First-principles data

Task: estimate the PBEsol, of the electrons alone, at long wavelengths result for rhombohedral K2Pd3O4 (No. 166).
Answer: index of refraction (n) 2.209 and refractive index anisotropy (Δn) 0.671

Q: What does r2SCAN+rVV10 give for orthorhombic Na2LiAlF6 (No. 73)?
A: The average volume per atom is 11.4 Å3/atom.
When Na2LiAlF6 (P21/c) is measured, the volume is 10.63 Å³/atom (293 K, diffraction).